| formula | space group | system | functional | remark | calculated band gap [eV] | lab value |
|---|---|---|---|---|---|---|
| ordered Hf0.5Ti0.5SiGe | P2, no. 3 | - | MS2 | - | 0.00 | - |
| α-cristobalite SiO2 | P4_12_12, no. 92 | (001) slab, 7.0 Å film | HSE06@PBE | - | 5.41 | bulk SiO2 (P3121): band gap 8.6 eV (XPS valence edge plus core-level electron energy loss onset) |
| CuPt-type In0.5Ga0.5P | - | - | PBEsol+D3(BJ) | - | 0.50 | band gap 1.85 eV (CuPt-ordered, 298 K, ordered alloy, smallest gap observed) |
| fcc Cu | - | (001) slab, 14.5 Å film | DFT-PBE | - | 0.00 | bulk Cu (Fm-3m): band gap 0 eV (a metal, no gap) |
| IrCoGe2 | P2_1, no. 4 | - | DFT-PBE | - | 0.00 | - |
| trigonal Te | P3121 | (0001) surface, 11.9 Å film | DFT-PBEsol | - | 0.22 | bulk Te (P3121): band gap 0.33 eV |
| Ti5NbN6 | C2/m, no. 12 | (100) slab, 4.5 Å film | DFT-r2SCAN | - | 0.00 | - |
| monoclinic ZrO2 | P2_1/c, no. 14 | - | revPBE | - | 3.70 | band gap 5.5 eV |
| ordered Sr0.5Ca0.5Br0.5Cl1.5 | R3m, no. 160 | - | HSE06@PBE | - | 6.04 | - |
| MoW3O12 | Im-3m | - | DFT-r2SCAN | - | 0.71 | - |
| 1T-SnSSe | - | atomically thin sheet, 5 layers | DFT (LDA) | doubtful: the gap is so narrow that the bands may be crossed or inverted | 0.13 | SnSSe (alloy, P-3m1): band gap 1.59 eV (nanostructure, diffuse reflectance) |
| Ta2O5 | Cmmm, no. 65 | (010) slab, 13.0 Å film | HSE03 | - | 2.09 | bulk Ta2O5 (phase not stated): band gap 4.1 eV (approximate value) |
| NaYS2 | R-3m, no. 166 | (11-20) slab, 7.9 Å film | HSE06@PBE | - | 3.58 | NaYS2 (R-3m): band gap 4.01 eV (doped, band edge in photoluminescence excitation) |
| Ru3Ga | I4/mmm, no. 139 | - | WC | - | 0.00 | - |
| chalcopyrite CuGaSe2 | I-42d | (110) surface, 4.0 Å film | DFT-PBE | - | 1.79 | bulk CuGaSe2 (chalcopyrite, I-42d): band gap 1.68 eV |
| HfZrO4 | - | (010) film, about 10 Å thick (on the ordered crystal's own axes) | HSE06@PBE | - | 5.23 | - |
| ordered InTe0.5S0.5 | - | atomically thin sheet | DFT-PBE | - | 1.51 | - |
| hexagonal La2O3 | P-3m1 | - | WC | - | 3.77 | band gap 5.9 eV |
| wurtzite AlP | P6_3mc, no. 186 | - | BLYP | - | 2.14 | AlP (F-43m): band gap 2.45 eV (300 K, indirect) |
| Sn3SbAs2 | Immm | - | DFT-r2SCAN | - | 0.00 | - |
| FeCoAl2 | Fm-3m | - | DFT-r2SCAN | - | 0.00 | - |
| In6TeS5 | - | atomically thin sheet | HSEsol | - | 2.75 | - |
| ordered Cd0.5Mg0.25Zn0.25Cl2 | - | atomically thin sheet | DFT-HSE06 | - | 5.57 | - |
| La2OS2 | P2_1/c, no. 14 | - | PBEsol+D3(BJ) | - | 2.25 | - |
| Si2CGe | P3m1 | (11-20) surface, 6.9 Å film | PW91 | doubtful: the gap is so narrow that the bands may be crossed or inverted | 0.11 | - |
| CdHgZnSe3 | P3m1, no. 156 | (11-20) slab, 6.4 Å film | DFT-HSE06 | - | 2.07 | - |
| Ti5C2N3 | C2/m | (100) surface, 13.4 Å film | optB88-vdW | - | 0.00 | - |
| ordered Mg0.4Cd0.4Hg0.2Te0.4Se0.6 | P1, no. 1 | - | HSE06@PBE | - | 1.66 | - |
| FeB-type MnB | - | (001) slab, 6.2 Å film | DFT-PBE | - | 0.00 | bulk MnB (Pnma): band gap 0 eV (a metal, no gap) |
| monoclinic NaOH | - | - | DFT-r2SCAN | - | 3.73 | - |
| IrRh5 | - | thin (100)-oriented layer, about 13 Å thick ({111} on the underlying cubic axes), with Co for the outermost Rh | DFT-PBE | - | 0.00 | - |
| TiGeSi | F222, no. 22 | (110) slab, 6.3 Å film | optB88-vdW | - | 0.00 | - |